DFT results

When monoclinic CdSTe3Zn3 (space group Pm, No. 6) (-1% biaxial strain in the (001) plane) is calculated with DFT-PBE, the E_strained − E_unstrained is 1.423 meV per atom and the mean biaxial stress (tension positive) is -0.721 GPa.

When tetragonal CoNiO6Sr2 (space group P4/mmm, No. 123) is calculated with DFT-PBEsol, the formation enthalpy is -1.73 eV per atom.

We ran DFT-PBEsol on cubic AgErNi4 (space group F-43m, No. 216) (remark: doubtful: the run may have ended in a false, metastable or unconverged electronic or spin state) and found that its total magnetic moment per atom is 0.66 μ_B/atom.

We ran r²SCAN0 on monoclinic BiSbSeTe2 (space group Cm, No. 8) (+2% biaxial strain in the (001) plane, other dimensions held) and found that its calculated energy band gap is 1.28 eV.

We ran DFT-r2SCAN on an isolated sheet of O3Sn2Zn and found that its calculated energy band gap is 2.43 eV.

When alpha-quartz SiO2 (space group P3121) (-3% biaxial strain in the (0001) plane, other dimensions held) is calculated with DFT-PBE, the calculated energy band gap is 5.93 eV. In experiments on unstrained SiO2 (quartz, P3121), the band gap is 9.0 eV (approximate).

When hexagonal N6NbTa5 (space group P-6, No. 174) is calculated with LAK, the volume is 11.8 Å3/atom.

We ran DFT-PBE on an isolated sheet of Cl2InSe2Y and found that its m_h* (harmonic average over directions) is 0.948 m₀.

We ran HSE06@PBE on willemite-II N4Si3 (+2% uniaxial strain along [111], other dimensions held) and found that its calculated smallest valence-to-conduction band gap at the same k-point is 5.560 eV. Experiment gives unstrained N4Si3 (cubic spinel, Fd-3m) a band gap of 4.8 eV (powder, soft X-ray absorption and emission spectroscopy).

We ran WC on rutile HfO2 (space group P4_2/mnm, No. 136) (-3% uniaxial strain along [100]) and found that its E_strained − E_unstrained is 4.590 meV per atom and its stress along the uniaxial loading direction (positive for tension) is -3.754 GPa.

We ran DFT (LDA) on monoclinic MoSe8V3 (space group C2/m, No. 12) and found that its total magnetic moment per atom is 0.24 μ_B/atom.

When monoclinic AsFeS (space group P2_1/c, No. 14) (-3% biaxial strain in the (100) plane) is calculated with DFT-r2SCAN (remark: doubtful), the calculated energy band gap is 0.83 eV. Experimentally, unstrained AsFeS (P21/c) has a band gap of 0.78 eV.

We ran PET-OMat-S (machine-learned potential) on orthorhombic BaBiClO2 (space group Cmcm, No. 63) (-1% biaxial strain in the (001) plane) and found that its E_strained − E_unstrained is 1.116 meV per atom and its mean biaxial stress (tension positive) is -0.788 GPa.

When trigonal Ge2Sc2Te5 (space group P-3m1, No. 164) is calculated with HSEsol, the calculated smallest valence-to-conduction band gap at the same k-point is 1.060 eV.

We ran DFT-PBEsol on trigonal Co6Pd (space group P-3m1, No. 164) (-1.5% biaxial strain in the (0001) plane) and found that its out-of-plane strain ε_⊥ for the (0001) orientation is 0.965 %.

We ran PET-OMAD-S+D3(BJ) (machine-learned potential) on trigonal AlAs2Ga (space group P3m1, No. 156) (+1.5% biaxial strain in the (0001) plane) and found that its E_strained − E_unstrained is 4.757 meV per atom and its mean biaxial stress (tension positive) is 2.268 GPa.